Computed values

When gadolinium monosilicide in Pnma, orthorhombic is calculated with LDA, the lattice parameter a is 7.851 Å, the unit-cell parameter b is 3.793 Å and the cell parameter along the c axis is 5.644 Å. When GdSi (Pnma) is measured, a = 7.973, b = 3.858, c = 5.753 Å (diffraction, on the paper's own axes).
We ran PBE on orthorhombic LuFeO3 in Pnma and found that its lattice parameter a is 5.613 Å, its unit-cell parameter b is 7.633 Å and its cell parameter along the c axis is 5.222 Å. In experiments on it, a = 5.547, b = 7.565, c = 5.213 Å (diffraction, on the paper's own axes).
We ran rVV10 on B2 ScRh in Pm-3m and found that its lattice parameter a is 3.244 Å. Experiment gives it a = 3.206 Å (CsCl type).
We ran r²SCAN on Cu2Sc in I4/mmm, tetragonal and found that its lattice parameter a is 3.269 Å and its cell parameter along the c axis is 8.327 Å.
We ran MS2 on scheelite-type lead molybdate and found that its lattice parameter a is 5.438 Å and its cell parameter along the c axis is 12.023 Å. Experiment gives it a = 5.432 Å (tetragonal).
We ran HSE06 on HoIr2 in Fd-3m and found that its lattice parameter a is 7.489 Å. As measured, HoIr2 (Fd-3m) has a = 7.49 Å (C15 Cu2Mg type).
We ran optB88-vdW on orthorhombic silver sulfate in Fddd, orthorhombic and found that its lattice parameter a is 5.588 Å, its unit-cell parameter b is 11.135 Å and its cell parameter along the c axis is 12.561 Å. Experimentally, Ag2SO4 (Fddd) has a = 5.82 Å (oF56, on the paper's own axes).
We ran vdW-DF2 on Td-tungsten ditelluride and found that its lattice parameter a is 3.669 Å, its unit-cell parameter b is 6.490 Å and its cell parameter along the c axis is 15.113 Å. As measured, it has a = 3.477, b = 6.249, c = 14.018 Å (single crystal, 113 K, single-crystal X-ray diffraction, on the paper's own axes).